Benchmark for NaEr(PO4)F (C2/m)

Volume. Calculations give 11.71 Å³/atom with r2SCAN. In the lab it is 11.95 Å³/atom (diffraction).